First-principles data

Compound; Symmetry; Case; Method; Coherence (tunnelling) conductivity normalised to total κL at 300 K (BTE, MLIP force constants) [%]; MLIP-BTE ratio of four-phonon to total scattering for heat-conducting modes at T = 300 K [%]; Phonon MFP at 50% of cumulative κL at 300 K from the Boltzmann transport equation with an MLIP [nm]; Lattice contribution to the a-axis thermal conductivity at 300 K (MLFF + BTE) [W/(m·K)]; b-axis lattice thermal conductivity at 300 K (machine-learned interatomic potential, phonon BTE) [W/(m·K)]; κL along c at 300 K (MLIP-BTE) [W/(m·K)]; lab value
Cu2BaGeO4; I41/acd; temperature: 300; Boltzmann equation in PET-MAD, on a structure that the potential relaxed and DFT didn't; 30.86; 9.7; 6.8; 1.23; 1.23; 2.01; -
LaCa2SbO6; P21; temperature: 300; Boltzmann equation in PET-MAD, on a structure that the potential relaxed and DFT didn't; 20.79; 12.5; 22.8; 2.32; 2.21; 2.20; -
SrBeF4; I41/a; temperature: 300; Boltzmann equation in PET-MAD, on a structure that the potential relaxed and DFT didn't; 12.50; 8.6; 10.4; 3.15; 3.15; 2.13; -
PdGe2O6; P-31m; temperature: 300; Boltzmann equation in PET-MAD, on a structure that the potential relaxed and DFT didn't; 1.07; 2.1; 85.4; 34.11; 34.11; 35.14; -
SnO2; P2/m; temperature: 300; Boltzmann equation in PET-MAD, on a structure that the potential relaxed and DFT didn't; 2.86; 4.4; 43.6; 12.83; 34.01; 12.99; "SnO2 (P42/mnm): thermal conductivity = 98 W/(m K) (along c, 300 K); SnO2 (rutile, P42/mnm): thermal conductivity = 55 W/(m K) (in the basal plane)"
Ga3ZnIrOs; C2; temperature: 300; Boltzmann equation in PET-MAD, on a structure that the potential relaxed and DFT didn't; 4.00; 6.0; 20.1; 4.74; 3.48; 4.78; -
Tl2Ag4La2ThTe8; C2/m; temperature: 300; Boltzmann equation in PET-MAD, on a structure that the potential relaxed and DFT didn't; 32.95; 25.7; 3.6; 0.19; 0.53; 0.30; -
V2CaO5; Pmmn; temperature: 300; Boltzmann equation in PET-MAD, on a structure that the potential relaxed and DFT didn't; 6.53; 6.9; 13.2; 4.78; 6.85; 3.77; -
AlZnAsSe; Pmm2; temperature: 300, grain: 20; Boltzmann equation in PET-MAD, on a structure that the potential relaxed and DFT didn't; 0.24; 10.2; 212.3; 17.48; 21.53; 14.66; -
ZnCsSbTe3; P21/m; temperature: 300; Boltzmann equation in PET-MAD, on a structure that the potential relaxed and DFT didn't; 19.00; 11.0; 7.8; 0.35; 1.01; 0.36; -
AlRu4TaTiSi; P4/mmm; temperature: 300; Boltzmann equation in PET-MAD, on a structure that the potential relaxed and DFT didn't; 0.94; 4.6; 36.7; 20.36; 20.36; 16.32; -
Al3CuK2Te6; C2/c; temperature: 300; Boltzmann equation in PET-MAD, on a structure that the potential relaxed and DFT didn't; 46.70; 16.5; 2.4; 0.49; 0.43; 0.25; -
AlGaN2; P3m1; temperature: 300; Boltzmann equation in PET-MAD, on a structure that the potential relaxed and DFT didn't; 0.10; 2.9; 198.2; 148.56; 148.56; 72.76; -
Cr2NiO7; P21/c; temperature: 300; Boltzmann equation in PET-OMat, on a structure that the potential relaxed and DFT didn't; 40.03; 31.0; 5.1; 1.34; 1.03; 1.05; -
AcSeS; Pnma; temperature: 300; Boltzmann equation in PET-MAD, on a structure that the potential relaxed and DFT didn't; 11.71; 9.8; 10.1; 1.70; 0.95; 1.58; -
PtMgO3; R-3; temperature: 300; Boltzmann equation in PET-MAD, on a structure that the potential relaxed and DFT didn't; 1.24; 5.0; 62.8; 21.50; 21.50; 12.78; -
MgCdS2; R3m; temperature: 300; Boltzmann equation in PET-MAD, on a structure that the potential relaxed and DFT didn't; 1.33; 15.2; 44.8; 11.61; 11.61; 4.60; -
Zn2GeP2Se; I-4m2; temperature: 300; Boltzmann equation in PET-MAD, on a structure that the potential relaxed and DFT didn't; 0.33; 13.2; 253.7; 26.36; 26.36; 16.37; -
MgAs2; I4122; temperature: 300; Boltzmann equation in PET-MAD, on a structure that the potential relaxed and DFT didn't; 1.14; 10.5; 64.7; 5.79; 5.79; 9.19; -
CdInPS; P3m1; temperature: 300; Boltzmann equation in PET-MAD, on a structure that the potential relaxed and DFT didn't; 0.13; 23.9; 253.0; 18.96; 18.96; 18.19; -
Sc2MgO4; Fd-3m; temperature: 300; Boltzmann equation in PET-MAD, on a structure that the potential relaxed and DFT didn't; 3.24; 3.0; 101.9; 23.09; 23.09; 23.09; -
BaGa4Te7; Pmn21; temperature: 300; Boltzmann equation in PET-MAD, on a structure that the potential relaxed and DFT didn't; 21.15; 20.1; 11.4; 0.36; 0.63; 0.58; -
HgAl2SnAs4; I-4; temperature: 300, grain: 50; Boltzmann equation in PET-MAD, on a structure that the potential relaxed and DFT didn't; 1.06; 18.1; 124.0; 6.01; 6.01; 4.85; -
Mg10Sr2Si3As4; P-3m1; temperature: 300; Boltzmann equation in PET-MAD, on a structure that the potential relaxed and DFT didn't; 5.60; 6.7; 26.8; 5.33; 5.33; 2.99; -